Cr₂S₃ (dichromium trisulfide) (R3̄), +0.8% [0001] uniaxial strain | CHGNet 0.3.0 (machine-learned potential) | energy relative to the unstrained cell: 0.146 meV/atom | uniaxial stress, positive in tension: 0.377 GPa
AlCu (P6₃/mmc) | PET-OMat-S (machine-learned potential) | volume: 15.5 Å³/atom; vs lab value: AlCu (C2/m): volume = 14.03 Å³/atom (diffraction)
WTiO4 (Cmmm) | LAK | density of states within about 0.2 eV of the Fermi level: 0.597 states/eV per atom
AlGaO3 (R-3), +1.5% biaxial strain in the (0001) plane | PET-OMat-S (machine-learned potential) | volume: 9.6 Å³/atom
RuCu2Co2 (I4/mmm) | MACE-MPA-0 (machine-learned potential) (remark: without LO-TO splitting) | highest zone-center phonon frequency: 245 cm-1
CdSnSb₂ (R3m), +1.5% strain along the [11̄00] axis, no transverse cell relaxation | LDA | density of states within about 0.2 eV of the Fermi level: 0.217 states/eV per atom | mean Fermi velocity: 4.611 10⁵ m/s | energy relative to the unstrained cell: 1.651 meV/atom | uniaxial stress, positive in tension: 1.015 GPa
SnGeSi₁₄ (P4̄2m), -1.6% (001) biaxial strain | PET-OMat-S (machine-learned potential) | volume: 21.0 Å³/atom
CoWP (Pnma), +3% [010] uniaxial strain | PW91 | volume: 12.5 Å³/atom
Mo₂Ru₅Co (Amm2), -1% (010) biaxial strain | PBE | volume: 13.7 Å³/atom
CuZr (Cm), +1.5% (010) biaxial strain | PBE | longest distance from Cu to its first shell of neighbours: 3.319 Å | strain normal to the (010) plane: -1.519 %
WMoSe₄ (P6̄m2) | GFN1-xTB (tight binding) (remark: doubtful: it relaxed to a cell whose proportions differ from the given one's by over 8%) | volume: 19.3 Å³/atom
Li2O (Fm-3m), -1% biaxial strain in the (111) plane | PBE+D3(BJ) (remark: without LO-TO splitting) | highest zone-center phonon frequency: 570 cm-1; vs lab value: unstrained Li2O (antifluorite, Fm-3m): highest zone-centre phonon = 520 cm⁻¹ (powder, Raman spectroscopy)
NbMoO₅ (Amm2), -0.75% (001) biaxial strain | PBEsol (remark: doubtful) | net magnetic moment: 0.04 μB/atom
Pb₂TiSnO₆ (Pmm2) | SevenNet-l3i5 (machine-learned potential) | lowest optical phonon at the zone centre (negative if imaginary): -64.92 cm⁻¹
Hf₂ZrTiO₈ (I4̄2m), -1.6% [100] uniaxial strain | PBE | lattice constant c: 10.58 Å | density: 7.752 g/cm³ | mean distance to the nearest neighbour: 1.976 Å | shortest distance from Hf to its first shell of neighbours: 2.039 Å | longest distance from Hf to its first shell of neighbours: 2.052 Å | mean transverse strain: 0.770 %
51R-carborundum | PBEsol | volume: 10.4 Å³/atom; vs lab value: volume = 10.34 Å³/atom (51-layer polytype, diffraction)
Nb₂VCN₂ (I4mm) | r²SCAN | volume: 10.5 Å³/atom
CoB (cobalt monoboride) (Pnma), at 5 GPa | PET-MAD-S 1.6 (machine-learned potential) | volume: 7.4 Å³/atom; vs lab value: CoB (Pnma) at ambient pressure: volume = 7.86 Å³/atom (diffraction)
Sb₃InO₄Se₂ (Amm2), at 8 GPa | revPBE | density of states within about 0.2 eV of the Fermi level: 0.070 states/eV per atom
Li3In2 (R-3m) | PBEsol | density of states within about 0.2 eV of the Fermi level: 0.218 states/eV per atom
Ge₂Sb₂Te₅ (GST-225) (Cm), +1.2% (100) biaxial strain | PBEsol | energy relative to the unstrained cell: 2.499 meV/atom | mean in-plane stress, positive in tension: 1.179 GPa
CdZnTe₂ (P3m1), -1.5% (0001) biaxial strain | LDA | lowest optical phonon at the zone centre (negative if imaginary): 32.97 cm⁻¹
NaZn₄Bi₂ (R3̄m) | PBEsol | density: 7.398 g/cm³ | mean distance to the nearest neighbour: 2.768 Å | lattice constant a: 4.818 Å | lattice constant c: 23.53 Å | mean distance from the Zn site to its first shell of neighbours: 3.003 Å
HfZrN2 (P4mm), -1% biaxial strain in the (001) plane | PBE | density of states within about 0.4 eV of the Fermi level: 0.293 states/eV per atom
rock-salt lithium hydride, -1% (001) biaxial strain | AM05 | volume: 8.0 Å³/atom; vs lab value: unstrained LiH (Fm-3m): volume = 8.45 Å³/atom (diffraction)
cubic strontium tin oxide | PBE | density: 6.074 g/cm³ | mean distance to the nearest neighbour: 2.226 Å | lattice constant a: 4.112 Å | mean distance from the Sn site to its 6 nearest neighbours: 2.056 Å; vs lab value: SrSnO3 (perovskite, Pnma): density = 6.434 g/cm³ (from unit-cell volume)
AgTlI₂ (P4/mmm) | HSE06@PBE | calculated smallest direct gap: 2.196 eV
BaAl2PbO6 (P4/mmm) | MACE-MPA-0 (machine-learned potential) | shear modulus (Hill average): 50.18 GPa | Young's modulus (Hill average): 133.4 GPa | elastic constant C11: 168.6 GPa | elastic constant C12: 127.4 GPa | elastic constant C13: 96.35 GPa | elastic constant C33: 192.4 GPa
Gd₂Co₁₅Ni₂ (R3̄m) | PBE+U | largest spin moment on one atom: 7.050 μB
ScBN₂ (P3m1), at 5 GPa | PBEsol | volume: 9.7 Å³/atom
L10 AuCu (P4/mmm) | EAM (force field) (remark: doubtful: it relaxed to a cell whose proportions differ from the given one's by over 8%) | energy relative to the P-6m2 structure: -20.65 meV/atom
CoZnO₂ (P3m1) | PBEsol | volume: 11.5 Å³/atom